Calculated properties

Within r2SCAN+D4, Tm3N2 (P-3m1) is found to have an exfoliation energy of 166.2 meV/Å² and an exfoliation energy without the dispersion term of 155.22 meV/Å². Within r²SCAN, a (110) slab of aluminum titanium nitride AlTiN2 (P4/mmm) is found to have a surface energy of 1.4 J/m2. Within r2SCAN+rVV10, the lanthanum yttrium scandium telluride LaYSc2Te6 (P21/m) is found to have a theoretical band gap of 0.3 eV. YZrSn intermetallic (P4/nmm) was studied in r²SCAN, where its energy of formation equals -0.7 eV/atom. fluoborite (Mg3(BO3)F3) was studied in a hybrid's calculation of manganese's light (HSE06 ΔSCF on r2SCAN+U's structure, scaled to measurement), where its energy of Mn²⁺'s emission equals 1.878 eV. Within r²SCAN, a (0001) slab of V6CN2 (P-31m) is found to have a work function of 4.8 eV. A (0001) slab of calcium cobalt iodide Ca2Co2I (P63/mmc) was studied in r²SCAN, where its surface energy equals 0.3 J/m2. A (131) slab of rubidium neodymium copper sulfide RbNd2CuS4 (Cmcm) was studied in r2SCAN+rVV10, where its surface energy equals 0.7 J/m2. Sr5Ru19P12 (P-62m) was studied in r²SCAN, where its theoretical band gap equals 0.0 eV. The B interstitial (B_{i}) in D03 Fe3Co was studied in r²SCAN, where its volume that one added B atom takes up equals 8.4 Å³ and its change of the cell's net moment with one B atom added equals -0.60 μB. Within rev-vdW-DF2, TaS2 (P-6m2) is found to have an exfoliation energy of 24.32 meV/Å². 1T-titanium diselenide (P-3m1) was studied in vdW-DF-cx, where its net moment equals 0.0 μB/atom.